First-principles data

Within MACE-MPA-0 (machine-learned potential), MgCdZnTe3 (space group P63mc) is found to have an energy of formation of -0.62 eV/atom.
B27 titanium monosilicide was studied in PBEsol, where its density of states within about 0.2 eV of the Fermi level equals 0.297 states/eV per atom.
Within PBEsol, N6OSb4 (space group Pnnm) is found to have a lowest optical phonon at the zone centre (negative if imaginary) of -48.96 cm⁻¹.
PtSe3TeZr (space group Pm) (-1.5% uniaxial strain along [001]) was studied in rev-vdW-DF2, where its volume equals 23.7 Å³/atom.
Within HSE06, AlAs7Ga2In4 (space group C2) (-1.6% biaxial strain in the (001) plane) is found to have a lattice constant a of 13.04 Å, a lattice constant b of 5.822 Å, a lattice constant c of 9.474 Å, a density of 5.366 g/cm³, a mean distance to the nearest neighbour of 2.498 Å and a shortest distance from In to its first shell of neighbours of 2.608 Å.
Within r2SCAN+rVV10, Co6NiTa2V2 (space group P3m1) (-4.5% biaxial strain in the (0001) plane) is found to have a calculated band gap of 0.00 eV.
PdS (space group P63/mmc) (-1% biaxial strain in the (0001) plane) was studied in PBEsol, where its lattice constant a equals 3.551 Å, its lattice constant c equals 5.713 Å, its density equals 7.372 g/cm³, its mean distance to the nearest neighbour equals 2.499 Å, its shortest distance from Pd to its first shell of neighbours equals 2.499 Å and its longest distance from Pd to its first shell of neighbours equals 2.857 Å. Measurements on unstrained PdS (P42/m) find a density of 6.7 g/cm³ (300 K).
Within PBEsol, O6S2SeYb6 (space group P-31m) is found to have a bulk modulus of 137 GPa.
AuCa2IO2 (space group R-3m) was studied in PBEsol, where its energy of formation equals -2.00 eV/atom.
C23H25NO4 (space group P-1) was studied in HSE06+D3(BJ) (remark: doubtful: the cell isn't fully relaxed), where its calculated smallest direct gap equals 2.629 eV.
LuIn4 (space group P21/m) was studied in r2SCAN, where its calculated band gap equals 0.00 eV.
Within r2SCAN, Al6Ba4O12S (space group I-43m) is found to have a volume of 18.7 Å³/atom.
Within PBEsol, BiO5Sc3Se (space group P2_1/m) is found to have an energy of formation of -2.68 eV/atom.
AcCuF6 (space group R-3m) was studied in PBEsol (remark: not the ground state), where its calculated band gap equals 0.54 eV.
Cs2I6U (space group P-3m1) was studied in r2SCAN+SOC, where its net moment equals 0.21 μB/atom.
Pd3Ru (space group Pm-3m) (on the lattice of FePd3) was studied in TM (remark: doubtful), where its mean Fermi velocity equals 3.389 10⁵ m/s.
N (space group Immm) (at 1.5 GPa) was studied in r2SCANh, where its onset of strong absorption (10 per μm) equals 9.529 eV, its reflectance at 589 nm equals 3.436 %, its refractive index at 589 nm equals 1.455, its extinction coefficient at 589 nm equals 0.000, its refractive index at 193 nm equals 1.567 and its extinction coefficient at 193 nm equals 0.000. Measurements on N2 (solid) at ambient pressure find a refractive index of 1.22 (at 488 nm, 60 K).
Hg2PdZr (space group P4/mmm) was studied in PET-OMat-S (machine-learned potential) (remark: without LO-TO splitting), where its top optical phonon equals 151 cm-1.
Within MACE-MPA-0 (machine-learned potential), B19 AuTi martensite is found to have a volume of 17.0 Å³/atom. In experiments on AuTi (Pm-3m), the volume is 17.23 Å³/atom (diffraction).
Within r2SCAN, LaCuCdAs2 (space group P3m1) is found to have a calculated smallest direct gap of 0.987 eV.
NbAu2 (space group P6/mmm) (-3% biaxial strain in the (11-20) plane) was studied in vdW-DF3-opt2 (remark: doubtful), where its mean Fermi velocity equals 5.601 10⁵ m/s.
ordered Zn0.8Hg0.2S0.4Te0.6 (space group Cm) was studied in Stillinger-Weber (force field) (remark: without LO-TO splitting), where its top optical phonon equals 420 cm-1.
Within rev-vdW-DF2, Cl2Sr2Te (space group P-3m1) is found to have an energy of formation of -2.33 eV/atom.
Au3Sc5 (space group P4/mmm) was studied in MACE-MPA-0 (machine-learned potential), where its lowest optical phonon at the zone centre (negative if imaginary) equals 35.45 cm⁻¹.